Simulation summary

Formula	Space group	System	observed	Theory	Remark	Result
Ba2LaAu	P4mm	-	-	AM05	-	D(E) averaged from about 0.4 eV below to about 0.4 eV above EF 1.195 states/eV per atom
La3RhAg2In3	P-62m	(10-10) surface, 13.0 Å film	-	DFT-r2SCAN	-	D(E) averaged from about 0.2 eV below to about 0.2 eV above EF 0.818 states/eV per atom
Pd3In	P63/mmc	-	Pd3In (I4/mmm): formation enthalpy -212.6 kJ/mol, or -0.5509 eV/atom (powder, 320 K, liquid-tin solution calorimetry)	rev-vdW-DF2	doubtful: it includes the strain energy of another functional's geometry	enthalpy of formation -0.42 eV atom⁻¹
Au12Ge	Im-3	(001) surface, 11.5 Å film	-	DFT-r2SCAN	-	vacuum work function 4.99 eV
RbNaTlBi	R3m	(11-20) surface, 5.3 Å film	-	TM	-	IP 2.43 eV
Cs2TeCl4Br2	I4/mmm	-	-	DFT-HSE06	-	calculated largest energy gap near the Fermi level 3.084 eV; calculated electronic gap between occupied and empty levels 3.084 eV
Ir2Ni	I4/mmm	(001) surface, 5.4 Å film	-	vdW-DF-C09	-	calculated energy band gap 0.00 eV
FePt4Pd	-	slab model of the (101) surface, about 11 Å thick, with Au for the outermost Pt	-	HSE12s	doubtful	vacuum work function 4.98 eV
WTiSn2S8	C2/m	neutral S self-interstitial, 24-atom cell	-	DFT-HSE06	doubtful: the cell's symmetry or starting geometry may have kept it from a lower structure	D(E) averaged from about 0.4 eV below to about 0.4 eV above EF 0.292 states/eV per atom
Nb5Si4	P63/mcm	-	-	SG4	-	D(E) averaged from about 0.4 eV below to about 0.4 eV above EF 0.530 states/eV per atom
BaRhIn2	-	slab model of the (001) surface, about 8 Å thick	-	DFT-PBEsol	-	D(E) averaged from about 0.2 eV below to about 0.2 eV above EF 0.529 states/eV per atom
ZrSn3S5Se3	P3m1	N substituting for S (site 3 of 5), 1 in 15	-	HSE06+D3(BJ)	-	ΔE_sub 2.47 eV